crystal; symmetry; system; method; calculated VBM–CBM gap [eV]; experimental value
GeBiTe3; R-3; on the lattice of SiBiTe3; DD-r2SCANH; 1.0; -
Ta4CuPtAl4; Amm2; -; DFT-LDA; 0.0; -
Cd2Hg2ZnS5; I-4m2; -; HSE06 hybrid DFT; 1.5; -
chalcopyrite LiGaSe2; -; -; HLE17; 2.7; band gap = 3.4 eV (powder, optical band gap)
Li2GaBTe4; I-4; -; HSE06 hybrid DFT; 2.3; -
LiIrS2; P-3m1; -; HSE06 hybrid DFT; 2.2; -
MgO; P63mc; -; PBEsol+D3(BJ); 3.5; MgO (Fm-3m): band gap = 7.8 eV
ScY2Ga2N5; R3m; -; HSE06 hybrid DFT; 2.5; -